At the vdW-DF-cx level, rhombohedral graphite (carbon) [R-3m, no. 166] (at 4 GPa) shows a V/N of 8.0 Å³/atom. As measured, C (R-3m) at ambient pressure has a volume of 8.74 Å³/atom (diffraction).
According to PBEsol, Ba<sub>2</sub>AlSi [Amm2, no. 38] (remark: without LO-TO splitting) has a highest-frequency Γ mode without LO–TO splitting of 334 cm-1.